| Formula | Symmetry | System | lab value | Method | Remark | Computed E_gap [eV] |
|---|---|---|---|---|---|---|
| SrCu2O2 | I41/amd | - | band gap 3.3 eV | hybrid DFT (HSE06) | - | 3.23 |
| ordered Zr0.5Hf0.5N | Pmmn | with the lattice vectors of ZrTiN2 | - | rSCAN | - | 0.00 |
| Ge2TeSe6 | C2/m | - | - | HSEsol | - | 0.00 |
| ordered CsK0.5Rb0.5Se0.5S0.5 | I212121 | - | - | GAM | - | 1.48 |
| La2CrMoO8 | C2 | - | - | hybrid DFT (HSE06) | doubtful | 2.41 |
| CaSnTe2 | P4/mmm | - | - | ωB97X | - | 4.07 |
| ordered MgGe0.5Si0.5P2 | I-4 | - | - | GW (G0W0 from HSE06) | - | 2.41 |
| V2Fe | P-3m1 | at a pressure of 2.5 GPa | - | DFT-LDA | - | 0.00 |
| ordered Mg0.75Hg0.25O | R-3m | - | - | DFT-LDA | - | 1.44 |
| ordered Rb0.5Cs0.5ZnAs0.5P0.5 | C2/m | - | - | hybrid DFT (HSE06) | - | 1.20 |
| ZrVMo | P3m1 | with the lattice vectors of ZrNbMo | - | DFT (r2SCAN) | - | 0.00 |
| CdI2-type tin diselenide | - | uniaxially strained by +0.75% along [1-100] | unstrained SnSe2 (CdI2 type (C6), P-3m1): band gap 1.0 eV (indirect) | HSE12 | - | 1.49 |
| silicon carbide (SiC) | P-6m2 | uniaxially strained by +0.5% along [11-20] | unstrained SiC (8H, P63mc): band gap 2.86 eV (indirect, exciton gap) | hybrid DFT (HSE06) | - | 2.59 |
| Mg5ZnTe6 | P-31m | +2% strain along [0001], no Poisson relaxation | - | DFT (PBEsol) | - | 0.00 |
| Mg5Zn2O7 | I4/mmm | at a pressure of 2.5 GPa | - | DFT (PBEsol) | - | 2.52 |
| In2BiSbS6 | Pmn21 | biaxially strained by +1.5% in the (100) plane, cell otherwise fixed | - | GW (G0W0 from HSE06) | - | 2.65 |
| CdZn5O6 | P31m | with the lattice vectors of MgZn5O6 | - | DFT (r2SCAN) | - | 0.95 |
| LiNi2Au9 | P-3m1 | on the lattice of LiPd2Au9 | - | HISS | - | 0.00 |
| ordered Hg0.25Cd0.75S0.75Te0.25 | R3m | with the lattice vectors of HgZn3S3Te | - | HISS | - | 0.56 |
| Ti2ZnGa | I4/mmm | - | - | hybrid DFT (HSE06) | - | 0.00 |
| TaRh2 | Cmcm | (010) biaxial strain, ε = -1.2% | - | HISS | - | 0.00 |
| Cs2SeI4 | I4/mmm | (001) biaxial strain, ε = -2.4% | - | hybrid DFT (HSE06) | - | 2.52 |
| ordered Ca4Sn0.5Ge0.5P | I4/mmm | at a pressure of 3 GPa | - | HSEsol | - | 0.00 |
| Pb5S3Se2 | R-3m | - | - | PBEsol0 | - | 1.11 |
| Rb2K2BeAsP | R3m | uniaxially strained by -2% along [11-20] | - | DFT (r2SCAN) | - | 1.22 |
| MoAu2Cu | P4/mmm | - | - | r2SCAN+SOC | - | 0.00 |
| antiperovskite Mg3NBi | - | at a pressure of 20 GPa | - | DFT (r2SCAN) | - | 1.31 |
| MgCu2GeTe4 | I-42m | - | - | vdW-DF-cx | - | 0.00 |
| HgHI | P1 | - | - | optB88-vdW | - | 1.59 |
| ordered CaAs0.25P2.75 | P1 | (100) biaxial strain, ε = -1% | - | GLLB-SC | - | 2.11 |
| NbPt | P4/mmm | with the lattice vectors of NbRh | unstrained NbPt (phase not stated): band gap 0 eV (a metal, no gap) | BEEF-vdW | - | 0.00 |
| NbIrTiAl | F-43m | with the lattice vectors of NbIrCuAl | - | HISS | - | 0.00 |